First-principles data

[PBEsol] Mg3HgTeSe3 (space group Imm2): mean electron mass = 0.14 m_e
[r2SCAN] SrC4O4 (space group I41/amd, tetragonal): mean electron mass = 2.65 m_e
[rSCAN] Mg4HgPbSe4Te2 (space group Cm, monoclinic): mean electron mass = 0.25 m_e
[mBJ] CsAgCdS2 (space group I-4m2): mean electron mass = 0.36 m_e
[PBEsol+D3] C6H5I2N (space group P212121, orthorhombic), -1% biaxial strain in the (010) plane: mean electron mass = 1.74 m_e
[r2SCAN] AuAlSe2 (space group I-42d): mean electron mass = 0.09 m_e
[r2SCAN] HfZrPdS6 (space group P1, triclinic), -1% biaxial strain in the (010) plane: mean electron mass = 0.67 m_e
[PBEsol] InIrF6 (space group R-3, rhombohedral): mean electron mass = 0.57 m_e
[PBEsol] scheelite-type GdAsO4: mean electron mass = 4.26 m_e
[LDA] CuAu-ordered InGaP2: mean electron mass = 0.07 m_e; vs experiment: InGaP2 (alloy, F-43m): electron mass 0.092 m_e (film, optically detected cyclotron resonance)
[r2SCAN] orthorhombic-I ZrO2 (space group Pbca), -1.6% biaxial strain in the (001) plane (remark: doubtful): mean electron mass = 1.38 m_e
[SOGGA] Ga2Se2Te (space group I41md, tetragonal), +0.75% biaxial strain in the (001) plane: mean electron mass = 0.34 m_e
[rSCAN] zinc-blende SiGe (space group F-43m): mean electron mass = 0.27 m_e
[LDA] Sc2MnTiO6 (space group R3, rhombohedral): mean electron mass = 2.18 m_e
[LAK] RuCuC5N6O (space group I4mm, tetragonal) (remark: doubtful): mean electron mass = 5.22 m_e
[r2SCAN-L] CaCdPH (space group P63mc, hexagonal): mean electron mass = 0.50 m_e
[PBEsol] WO3 (space group Pm-3m, cubic), at 10 GPa (remark: doubtful): mean electron mass = 0.23 m_e; vs experiment: WO3 (P21/c) at ambient pressure: electron mass 0.9 m_e (298 K, approximate value)
[rVV10] C22H8S6 (space group P-1, triclinic) (remark: doubtful): mean electron mass = 7.82 m_e
[LDA] Li2O (space group P42/mnm, tetragonal): mean electron mass = 0.57 m_e
[mBJ] InAl5Sb6 (space group Pm, monoclinic) (remark: doubtful: the result may have an error that comes from the set-up or the analysis): mean electron mass = 0.19 m_e
[r2SCAN] Co8P8Te5Se3 (space group P1), -1% biaxial strain in the (001) plane (remark: doubtful: the cell isn't fully relaxed): mean electron mass = 1.30 m_e
[PBEsol+U] CsMnBr3 (space group P63/mmc, hexagonal), +2% biaxial strain in the (0001) plane (remark: not the ground state): mean electron mass = 1.36 m_e
[HLE16] Hf4ZrS6Se4 (space group P3m1, trigonal): mean electron mass = 0.77 m_e
[HSE06] LuAlH6 (space group R-3m, rhombohedral), at 4 GPa: mean electron mass = 0.28 m_e